Computed values

At the DFT-HSE06 level, HfTaSi4C6 (Cm) (remark: doubtful: it includes the strain energy of another functional's geometry) shows a formation energy of -0.03 eV/atom.
At the DFT-r2SCAN level, MoCo3 (I4/mmm, No. 139) (remark: doubtful: it includes the strain energy of another functional's geometry) shows a formation energy of 0.15 eV/atom. In the lab, MoCo3 (P63/mmc) shows a formation enthalpy of -21.2 kJ/mol (298 K, solid-electrolyte emf data).
At the BLYP level, Ga4Al2N5P (Cm, No. 8) (remark: doubtful: it includes the strain energy of another functional's geometry) shows a formation energy of -0.68 eV/atom.
At the DFT (LDA) level, YRh3B2 (P6/mmm, No. 191) (remark: doubtful: it includes the strain energy of another functional's geometry) shows a formation energy of -0.72 eV/atom.
At the MS1 level, Sr2ZrSnO6 (P2_1/c, No. 14) (remark: doubtful: it includes the strain energy of another functional's geometry) shows a formation energy of -2.92 eV/atom.
According to DFT (LDA), Mg2Zr2CoPdIn2 (P-4m2) (remark: doubtful: it includes the strain energy of another functional's geometry) has a formation energy of -0.29 eV/atom.
At the rSCAN level, In4GaScP6 (Pmm2, No. 25) (remark: doubtful: it includes the strain energy of another functional's geometry) shows a formation energy of -0.50 eV/atom.
According to DFT-PBEsol, Sr2ZrBiO6 (P21/c) has a formation energy of -2.63 eV/atom.
According to MACE-MPA-0 (machine-learned potential), SiBiTe3 (R-3, No. 148) (remark: doubtful: it includes the strain energy of another functional's geometry) has a formation energy of -0.22 eV/atom.
At the DFT-HSE06 level, CdHg3MgSe5 (C222_1, No. 20) shows a formation energy of -0.61 eV/atom.
At the DFT-HSE06 level, Ti4Nb4Mo4CoCu3 (P-43m, No. 215) shows a formation energy of -0.03 eV/atom.
At the DFT-HSE06 level, AuIn2SnBi (P3m1, No. 156) (remark: doubtful: it includes the strain energy of another functional's geometry) shows a formation energy of -0.02 eV/atom.
At the DFT-PBEsol level, LiNaBi2Ti4O12 (Amm2, No. 38) (remark: doubtful: it relaxed to a cell whose proportions differ from the given one's by over 8%) shows a formation energy of -2.53 eV/atom.
At the SCAN level, FeIn3 (P4_2/mnm, No. 136) (remark: doubtful: it includes the strain energy of another functional's geometry) shows a formation energy of 0.07 eV/atom.
At the DFT-PBEsol level, MgMnH6 (P312, No. 149) (remark: not the ground state) shows a formation energy of 0.17 eV/atom.
According to DFT-PBEsol, ordered Cs1.5Na1.5P (P3m1, No. 156) has a formation energy of -0.25 eV/atom.
At the DFT-HSE06 level, Ag2ZnSiS2Te2 (Cm, No. 8) shows a formation energy of -0.38 eV/atom.
At the MACE-MPA-0 (machine-learned potential) level, GdCoSn2 (Cmmm, No. 65) shows a formation energy of -0.42 eV/atom.
According to DFT (LDA), Nb4Fe2NiPtSn4 (I-4, No. 82) (remark: doubtful: it includes the strain energy of another functional's geometry) has a formation energy of -0.34 eV/atom.
At the DFT-PBEsol level, NaLaZr2O6 (R3, No. 146) shows a formation energy of -3.28 eV/atom.
According to DFT-r2SCAN, La3Ga (P4/mmm, No. 123) has a formation energy of -0.30 eV/atom.
According to SOGGA11, LiICl2 (P6_3/mmc, No. 194) has a formation energy of -0.61 eV/atom.
According to DFT-HSE06, Cd2HfZrN4 (Imma, No. 74) (Imma configuration, 46% heteroatomic pairs) (remark: doubtful: it includes the strain energy of another functional's geometry) has a formation energy of -0.79 eV/atom.
According to PET-OMat-S (machine-learned potential), WCu2Al (P4/mmm) has a formation energy of 0.05 eV/atom.
According to DFT-HSE06, PtCu6Al7 (P2/m, No. 10) has a formation energy of -0.32 eV/atom.
At the vdW-DF3-opt1 level, Zr4VGe3 (I4/mcm) shows a formation energy of -0.76 eV/atom.
At the DFT-HSE06 level, Ta3Nb3W4Mo4 (Amm2) (Amm2 order with 67% unlike pairs) (remark: doubtful: it includes the strain energy of another functional's geometry) shows a formation energy of -0.06 eV/atom.
According to DFT-PBEsol, Y2Co4Si3P (P4mm, No. 99) has a formation energy of -0.98 eV/atom.
According to r2SCAN+D3(BJ)-ATM+SOC, Sr2Ag2SeTeF2 (Cm, No. 8) (remark: doubtful: it includes the strain energy of another functional's geometry) has a formation energy of -2.22 eV/atom.
At the DFT-r2SCAN level, MoIrCo6 (P4/mmm) (remark: doubtful) shows a formation energy of 0.14 eV/atom.
According to PET-MAD-S 1.6 (machine-learned potential), Pb2CdHgSe4 (P3m1, No. 156) has a formation energy of -0.48 eV/atom.
At the GAM level, HgHF (P4/nmm, No. 129) shows a formation energy of -0.31 eV/atom.